{"compound": "Pt7Cu", "space_group": "Fm-3m", "experiment": "volume = 14.77 Å³/atom (diffraction)", "method": "EAM (force field)", "atomic volume [Å^3/atom]": 14.5}
{"compound": "CdTl4P4Se", "space_group": "R3m, #160", "system": "ε = +3.6% along [1-100], all other strain components zero", "method": "PBEsol", "strain energy [meV atom⁻¹]": 9.316, "applied uniaxial stress (σ > 0 for tension) [GPa]": 3.004}
{"compound": "Mg2ZnBN3", "space_group": "P63/mmc, #194", "method": "LDA", "remark": "doubtful: it includes the strain energy of another functional's geometry", "ΔH_f [eV atom⁻¹]": -0.92}
{"compound": "Pd8Te", "space_group": "I4/mmm, #139", "method": "r²SCAN", "theoretical electronic band gap [eV]": 0.00}
{"compound": "WNi2", "space_group": "I4/mmm, #139", "method": "RPA@r2SCAN", "ΔH_f [eV atom⁻¹]": 0.07}
{"compound": "Pb4PtS2Se3", "space_group": "R3m, #160", "method": "r²SCAN", "atomic volume [Å^3/atom]": 25.6}
{"compound": "Ga2Si2O7", "space_group": "C2/m, #12", "method": "PBEsol", "ΔH_f [eV atom⁻¹]": -2.41}
{"compound": "NpNi2Ge2", "space_group": "P4/mmm, #123", "system": "uniaxial strain ε = +0.5% along [001]", "method": "HSE06", "magnetic moment [μB/atom]": 0.00}
{"compound": "RbBrF2", "space_group": "R-3m, #166", "system": "cell parameters taken from CsBrF2", "method": "MGGAC", "remark": "doubtful", "m_h* (harmonic average over directions) [m_0]": 4.739}
{"compound": "L10 CoPt", "space_group": "P4/mmm", "experiment": "ordered moment = 1.7 μB (for Co, on a powder)", "method": "r2SCAN+SOC", "average DOS within approximately ±0.2 eV of the Fermi level [states/eV per atom]": 0.785, "largest atomic spin magnetic moment [Bohr magnetons]": 2.143, "magnitude of the largest atomic orbital magnetic moment [Bohr magnetons]": 0.073}
{"compound": "V2MoO6", "space_group": "P-31m, #162", "system": "biaxial ε_∥ = +2.4%, (0001) plane", "method": "PBEsol", "magnetic moment [μB/atom]": 0.43}
{"compound": "GeBiSbTe4", "system": "2D slab, in-plane strain: +2.4%, biaxial", "method": "HSEsol", "remark": "doubtful", "conduction band minimum below the vacuum level [eV]": 5.35}
{"compound": "PTe", "space_group": "Cmcm, #63", "method": "RPA@r2SCAN", "ΔH_f [eV atom⁻¹]": 0.45}
{"compound": "Sr2Cu2CoO2S2", "space_group": "I4/mmm, #139", "experiment": "a = 3.991, c = 17.716 Å (298 K, time-of-flight neutron powder diffraction)", "method": "PBEsol", "a-axis lattice constant [Å]": 3.797, "unit-cell parameter c [Å]": 18.67, "D_calc [g cm⁻³]": 5.642, "mean nearest-neighbour distance [Å]": 2.261}
{"compound": "CaIrPd", "space_group": "Imma", "system": "on the lattice of CaIrNi", "method": "HISS", "remark": "doubtful: the k-mesh, or the interpolation on it, may be too coarse", "average DOS within approximately ±0.2 eV of the Fermi level [states/eV per atom]": 0.327}
{"compound": "SnTe", "space_group": "P63/mmc", "method": "RPA@r2SCAN", "structural energy difference relative to the I4/mmm form [meV atom⁻¹]": 3.10}